PdRh8 (I4/mmm) | DFT-PBEsol (remark: without LO-TO splitting) | top optical phonon 234 cm⁻¹
Zn2Cu2Au2Pd (C2/m) | DFT-PBEsol (remark: without LO-TO splitting) | top optical phonon 195 cm⁻¹
AuBa2Se (Pmmn) | DFT-PBEsol (remark: without LO-TO splitting) | top optical phonon 120 cm⁻¹
V2WCr3 (Cmmm) | DFT-PBEsol (remark: without LO-TO splitting) | top optical phonon 333 cm⁻¹
AlAuTi (I4mm) | PET-MAD-S 1.6 (machine-learned potential) (remark: without LO-TO splitting) | top optical phonon 285 cm⁻¹
Pd2Ca4N (I4/mmm) | PET-OMat-S (machine-learned potential) (remark: without LO-TO splitting) | top optical phonon 393 cm⁻¹
Nb2Ti4CN5 (C2/m) | PET-OMAD-S (machine-learned potential) (remark: without LO-TO splitting) | top optical phonon 752 cm⁻¹
AgAuTiMg (F-43m) | DFT-PBEsol (remark: without LO-TO splitting) | top optical phonon 264 cm⁻¹
RhGdSi (Pnma) | DFT-PBEsol (remark: without LO-TO splitting) | top optical phonon 346 cm⁻¹
MgRbSbBr6 (P312) | PET-OMat-S (machine-learned potential) (remark: without LO-TO splitting) | top optical phonon 234 cm⁻¹
RhRb3H6 (Fm-3m) | DFT-PBEsol (remark: without LO-TO splitting) | top optical phonon 1917 cm⁻¹
Mn2FePtNi2 (P4mm) | PET-OMat-S (machine-learned potential) (remark: without LO-TO splitting) | top optical phonon 250 cm⁻¹
magnesium metatitanate (MgTiO3) (P-1) | rigid-ion Morse (force field) (remark: without LO-TO splitting) | top optical phonon 854 cm⁻¹ [measured: MgTiO3 (R-3): highest zone-centre phonon 714 cm⁻¹ (powder, 293 K, Raman spectroscopy)]
TaZrSi (P4/nmm) | PET-MAD-S 1.6 (machine-learned potential) (remark: without LO-TO splitting) | top optical phonon 336 cm⁻¹
Sc5ZrRh6 (Cmmm) | PET-OMAD-S (machine-learned potential) (remark: without LO-TO splitting) | top optical phonon 300 cm⁻¹
ZnSr2NAs (P21/m) | DFT-PBEsol (remark: without LO-TO splitting) | top optical phonon 594 cm⁻¹
Ti2Pt2In (P4/mbm) | PET-MAD-S 1.6 (machine-learned potential) (remark: without LO-TO splitting) | top optical phonon 293 cm⁻¹
MoZrTi2C4 (R3m) | PET-OMAD-S (machine-learned potential) (remark: without LO-TO splitting) | top optical phonon 694 cm⁻¹
Bi2S2Te (R3m) | PET-OMAD-S+D3(BJ) (machine-learned potential) (remark: without LO-TO splitting) | top optical phonon 243 cm⁻¹
Hf6NO (R-3) | DFT-PBEsol (remark: without LO-TO splitting) | top optical phonon 542 cm⁻¹
NiCr4V5 (P4/mmm) | DFT-PBEsol (remark: without LO-TO splitting) | top optical phonon 340 cm⁻¹
CaIrSn3 (I4mm) | DFT-PBEsol (remark: without LO-TO splitting) | top optical phonon 216 cm⁻¹
AlTi2O5 (Cmcm) | DFT-PBEsol (remark: without LO-TO splitting) | top optical phonon 784 cm⁻¹
ZnYMgCa (P4mm) | DFT-PBEsol (remark: without LO-TO splitting) | top optical phonon 208 cm⁻¹